## AlCoRhRu (112̄0) surface (P3m1, #156), d_slab = 6.8 Å
r²SCAN+rVV10 results
work function: 4.46 eV

## Cu2InAlTe4 (I-42m)
PBEsol results
bulk modulus: 55 GPa

## Ba₄N₂HBr (112̄0) surface (R3̄m, #166), d_slab = 8.0 Å
HISS results
remark: doubtful: it includes the strain energy of another functional's geometry
surface energy: 0.37 J/m2

## AgF (P63/mmc)
r2SCAN results
volume: 14.1 Å³/atom
experiment: AgF (Fm-3m): volume 14.89 Å³/atom (diffraction)

## SrMg2PtSi (I4mm), (100) surface, 6.6 Å film
HSE06 results
density of states within about 0.2 eV of the Fermi level: 0.444 states/eV per atom

## InGa4N5 (Cm)
r2SCAN results
lattice constant a: 10.78 Å
lattice constant b: 3.240 Å
lattice constant c: 7.972 Å

## LaMg₈ (110) surface (I4/mmm, #139), d_slab = 20.3 Å
HSE06 results
density of states within about 0.2 eV of the Fermi level: 0.442 states/eV per atom

## AlIn₂As₂Sb (Cm, #8)
PET-OMAD-S (machine-learned potential) results
elastic Debye temperature: 240.1 K